{"compound": "cubic Eu3S4", "space_group": "I-43d, #220", "method": "r2SCAN", "plasma frequency [eV]": 0.71, "rms Fermi velocity [×10⁵ m/s]": 0.55, "resistivity times mean free path [×10⁻¹⁶ Ω m²]": 59.9}
{"compound": "monoclinic Ba2Sr3Zn4", "space_group": "P21/c, #14", "method": "r2SCAN", "field gradient Vzz (Ba) [×10²¹ V/m²]": -7.30, "field gradient's asymmetry (Ba)": 0.61, "quadrupole coupling size (Ba) [MHz]": 41.6, "highest NQR line (Ba) [MHz]": 22.1}
{"compound": "a-Nb0.6Si0.4O2.3 on a 1L MoTe2 substrate", "method": "r2SCAN", "remark": "a learned potential made the glass; this method failed its lab check", "insulator density [g/cm³]": 3.179, "insulator's optical permittivity": 3.194}
{"compound": "tetragonal MgTiPt2", "space_group": "P4/mmm, #123", "method": "r2SCAN", "field gradient Vzz (Pt) [×10²¹ V/m²]": 6.92, "field gradient's asymmetry (Pt)": 0.00}
{"compound": "orthorhombic LaTaO4", "system": "substitutional W on the Ta site, Δμ at the growth limit of lowest defect ΔHf", "method": "r2SCAN with HSE06 band edges", "remark": "further charges may be stable; The perfect crystal gains by a distortion that a defect or a carrier set off in another calculation, so it is probably unstable at 0 K, and these numbers are for the undistorted form", "formation energy with Fermi level in mid gap [eV]": -0.90}
{"compound": "triclinic FrPt(SO4)2", "space_group": "P-1, #2", "method": "r2SCAN shifted to the HSE06 gap", "onset of direct absorption at 10 per μm [eV]": 2.07, "direct absorption at 589 nm [per μm]": 17}
{"compound": "hexagonal V2AlC (0001)/tetragonal AgLaOS (001)", "method": "r2SCAN+rVV10", "interface dipole [eV]": -0.02}
{"compound": "monoclinic Cu2Au2Ga", "space_group": "C2/c, #15", "method": "r2SCAN", "quadrupole coupling size (Au) [MHz]": 157, "highest NQR line (Au) [MHz]": 82.5}
{"compound": "orthorhombic K2TiO3", "space_group": "Cmcm, #63", "system": "substitutional Cl on the O site, 4c position, (x, y, z) = (0, 0.84, 0.25), growth chemical potentials minimizing the defect's E_form", "method": "r2SCAN with HSE06 band edges", "formation energy with Fermi level in mid gap [eV]": 0.74}
{"compound": "orthorhombic V3Co2Pt2", "space_group": "Cmmm, #65", "method": "r2SCAN", "states at Fermi level with spin-orbit coupling [per eV per atom]": 0.78, "cohesive energy with spin-orbit coupling [eV/atom]": 5.09}
{"compound": "6H-ZnS", "space_group": "P63mc", "system": "holes", "method": "HSE06 + spin-orbit coupling", "Seebeck coefficient at 600 K (doping 1e+18 per cm³) [μV/K]": 657, "Seebeck coefficient at 600 K (doping 1e+19 per cm³) [μV/K]": 459, "Seebeck coefficient at 600 K (doping 1e+20 per cm³) [μV/K]": 267, "Seebeck coefficient at 600 K (doping 1e+21 per cm³) [μV/K]": 111}
{"compound": "monoclinic AgIrF5", "space_group": "C2/c, #15", "system": "Ir-193 Moessbauer spectrometry", "method": "r2SCAN", "quadrupole splitting (Ir) [mm/s]": -2.40, "field gradient Vzz (Ir) [×10²¹ V/m²]": -14.2, "field gradient's asymmetry (Ir)": 0.79}
{"compound": "tetragonal LaPtCuGe2", "space_group": "I-4m2, #119", "method": "r2SCAN", "field gradient's asymmetry (Ge)": 0.14}
{"compound": "triclinic C16H12BrN3S", "space_group": "P-1, #2", "method": "r2SCAN+rVV10", "mean Bader charge (H) [e]": 0.03}
{"compound": "trigonal BaCu2GeS4", "space_group": "P3121, #152", "system": "single point on the r2SCAN geometry", "method": "G0W0 from r2SCAN, plus r2SCAN's shift by spin-orbit coupling", "computed least direct gap [eV]": 2.39, "measured": "band gap = 2.49 eV (UV-vis diffuse reflectance)"}
{"compound": "hexagonal Sc3Hf3FeBi2", "space_group": "P-62m, #189", "method": "r2SCAN + spin-orbit coupling", "magnetic anisotropy constant [MJ/m³]": -0.68, "magnetic anisotropy energy [meV per magnetic atom]": -0.87}
{"compound": "Mg2CrNb2O8", "space_group": "C2/c", "method": "r2SCAN + spin-orbit coupling", "magnetic anisotropy constant [MJ/m³]": 0.016, "magnetic anisotropy energy [meV per magnetic atom]": 0.015}
{"compound": "tetragonal TlGd(PO4)2", "space_group": "I-4m2, #119", "method": "r2SCAN + spin-orbit coupling", "magnetic anisotropy constant [MJ/m³]": 0.018, "magnetic anisotropy energy [meV per magnetic atom]": 0.017}
{"compound": "triclinic C12H10O4S2", "space_group": "P-1, #2", "method": "r2SCAN+rVV10 shifted to the HSE06 gap", "Abbe number": 4.9}
{"compound": "monoclinic Na2Cu2MnSe4", "space_group": "C2/m, #12", "method": "r2SCAN + spin-orbit coupling", "orbital moments (spins along [0.85 0 1], Cu) [μB]": 0.007, "orbital moments (spins along [0.85 0 1], Mn) [μB]": 0.024, "orbital moments (spins along b, Mn) [μB]": 0.016}
{"compound": "orthorhombic EuZrS3", "space_group": "Pnma, #62", "method": "r2SCAN+U", "Neel temperature [K]": 2.9, "mean field temperature [K]": 3.8, "Curie Weiss temperature [K]": -1.5, "magnon bandwidth [meV]": 0.41, "fastest magnon speed [km/s]": 0.15, "slowest magnon speed [km/s]": 0.07}
{"compound": "hexagonal Ba3ZnTiWO9", "space_group": "P63mc, #186", "method": "r2SCAN", "electron polaron mass [m_e]": 3.9}
{"compound": "MgCoFeO4", "space_group": "P4122", "method": "r2SCAN+U", "quadrupole coupling size (Co) [MHz]": 4.14, "highest NQR line (Co) [MHz]": 0.840, "field gradient Vzz (Fe) [×10²¹ V/m²]": -2.72, "field gradient's asymmetry (Fe)": 0.37}
{"compound": "monoclinic Sc3Co4Ga2", "space_group": "C2/m, #12", "method": "r2SCAN + spin-orbit coupling", "magnetic anisotropy constant [MJ/m³]": 0.26, "magnetic anisotropy energy [meV per magnetic atom]": 0.058, "magnetic anisotropy field [T]": 1.6, "magnetic hardness parameter": 1.42, "bound on the energy product [kJ/m³]": 32}
{"compound": "monoclinic La2Cu2Si", "space_group": "C2/m, #12", "method": "r2SCAN", "field gradient Vzz (Si) [×10²¹ V/m²]": 1.11, "field gradient's asymmetry (Si)": 0.22}
{"compound": "Mg5Rh2Au", "space_group": "Pbam", "method": "r2SCAN", "field gradient's asymmetry (Rh)": 0.45, "field gradient Vzz (Au) [×10²¹ V/m²]": 8.44, "field gradient's asymmetry (Au)": 0.65, "quadrupole coupling size (Au) [MHz]": 112, "highest NQR line (Au) [MHz]": 59.6}
{"compound": "trigonal Li2CeP2", "space_group": "P-3m1, #164", "method": "HSE06 + spin-orbit coupling", "remark": "The electrons are so heavy that they may hop rather than move in bands, which the calculation assumes", "undoped conductivity over relaxation time (900 K) [×10¹⁸ per Ω m s]": 0.0062}
{"compound": "triclinic NiMn3Sn2(PO4)6", "space_group": "P1, #1", "method": "r2SCAN+U shifted to the HSE06 gap", "direct absorption at 589 nm [per μm]": 8.6}
{"compound": "tetragonal Ta5Cr4Fe", "space_group": "P4/mmm, #123", "method": "r2SCAN + spin-orbit coupling", "magnetic anisotropy constant [MJ/m³]": -0.24, "magnetic anisotropy energy [meV per magnetic atom]": -0.045}
{"compound": "monoclinic Mg3Pd2Au2", "space_group": "C2/m, #12", "method": "r2SCAN", "field gradient Vzz (Au) [×10²¹ V/m²]": 12.7, "field gradient's asymmetry (Au)": 0.50}
{"compound": "rhombohedral BaAuAl2", "space_group": "R-3m, #166", "method": "r2SCAN", "field gradient Vzz (Ba) [×10²¹ V/m²]": -4.83, "quadrupole coupling size (Ba) [MHz]": 27.6, "highest NQR line (Ba) [MHz]": 13.8, "field gradient Vzz (Au) [×10²¹ V/m²]": 19.7, "field gradient's asymmetry (Au)": 0.00}
{"compound": "monoclinic ZrO2", "space_group": "P21/c, #14", "system": "substitutional C on the Zr site, Δμ at the growth limit of lowest defect ΔHf", "method": "r2SCAN with HSE06 band edges", "remark": "further charges may be stable", "formation energy with Fermi level at valence band top (charge +4) [eV]": -0.58, "formation energy with Fermi level at valence band top (charge +3) [eV]": -0.01, "formation energy with Fermi level at valence band top (charge +2) [eV]": 0.58, "formation energy with Fermi level at valence band top (charge +1) [eV]": 0.99, "formation energy with Fermi level at valence band top (charge 0) [eV]": 1.92, "formation energy with Fermi level at valence band top (charge -1) [eV]": 6.47}